First-principles data

trigonal NaMgBiI6 in #149 | MACE-MPA-0 (machine-learned potential) | formation enthalpy -0.99 eV/atom
triclinic ZnInGaSe3Te in #1, -2.4% uniaxial strain along [100] | PBEsol | calculated E_g (direct) 0.973 eV
orthorhombic Au4InSn2Sb in #25 | HSE06 | cell volume per atom 21.9 Å^3/atom
rhombohedral ordered In0.25Ga0.75S in #160, at 2 GPa | MS0 | direction-averaged hole mass m_h (harmonic mean) 0.399 mₑ
PrCuAl3 in I4mm, on the lattice of PrAgAl3 | PBEsol | DOS near E_F (about ±0.2 eV) 1.830 states/eV per atom | spin polarization near E_F 80.37 % | maximum local spin moment 2.100 μB
triclinic C10H10Cl2CdN6O2 in #2 | rVV10 (remark: doubtful: the cell isn't fully relaxed) | electron effective mass m* 4.14 mₑ
orthorhombic BaIr2Ga5 in #71 | LDA (remark: doubtful: it includes the strain energy of another functional's geometry) | formation enthalpy -0.49 eV/atom
Zr4Au4AlGa3 in P-43m, +3% uniaxial strain along [001] | r²SCAN+SOC | calculated E_g (direct) 0.575 eV
rhombohedral KNa2YCl6 in #146, +3% biaxial strain in the (0001) plane | MACE-MPA-0 (machine-learned potential) | strain energy E_s 4.569 meV atom⁻¹ | mean in-plane normal stress in the tension-positive convention 0.799 GPa
monoclinic TlAsP2O6 in #4 | PBEsol | mean distance between the O site and its first-shell neighbors 1.595 Å
orthorhombic Sc3CAs in #63 | HSE06 | cell volume per atom 17.3 Å^3/atom
trigonal NiAgPd2Au2 in #156 | HSE06 | DOS near E_F (about ±0.2 eV) 0.201 states/eV per atom | maximum local spin moment 1.021 μB
orthorhombic ZnSnO2 in #74 | LDA (remark: doubtful: it includes the strain energy of another functional's geometry) | formation enthalpy -1.36 eV/atom
monoclinic Ni4In2SnSb in #6 | HSEsol | calculated VBM–CBM gap 0.00 eV
cubic BaTiO3 | PBEsol | frequency of the lowest Γ-point optical mode (negative values denote imaginary frequencies) -187.7 cm^-1 | orientationally averaged electronic relative permittivity ε_r,∞ 6.727 | orientationally averaged refractive index in the long-wavelength limit 2.594 | optical birefringence (extraordinary minus ordinary) 0.000 [experiment: refractive index = 2.42 (cubic, mean index); BaTiO3 (P4mm): electronic permittivity = 5.76 (approximate, square of visible refractive index 2.4); BaTiO3 (tetragonal, P4mm): size of the birefringence = 0.055 (single crystal, 298 K, negative, n_c - n_a = -0.055)]
hexagonal Hf6SnBi2 in #189 | HISS | DOS near E_F (about ±0.2 eV) 0.271 states/eV per atom
monoclinic C16F8I2 in #14, at 8 GPa | rVV10 | electron effective mass m* 2.25 mₑ
monoclinic Fe2Se3O12 in #14 | r2SCAN (remark: not the ground state) | net magnetic moment μ 0.59 μB per atom
monoclinic Ti4Co2AgIn4 in #10 | SevenNet-l3i5 (machine-learned potential) | cell volume per atom 18.0 Å^3/atom
trigonal TiW2O8 in #164, on the lattice of ZrW2O8 | r²SCAN+D3(BJ) (remark: doubtful: it relaxed to a cell whose proportions differ from the given one's by over 8%) | calculated E_g (direct) 2.780 eV
Co3Cu7 in C2/m | PBEsol | formation enthalpy 0.17 eV/atom
monoclinic Na2ScTiS4 in #10 | optPBE-vdW | net magnetic moment μ 0.12 μB per atom
AlB2-type CrB2 | MACE-MPA-0 (machine-learned potential) | cell volume per atom 7.5 Å^3/atom [experiment: volume = 7.82 Å³/atom (diffraction)]
trigonal Al4N2AsBi in #156, at 10 GPa | PBEsol | DOS near E_F (about ±0.2 eV) 0.265 states/eV per atom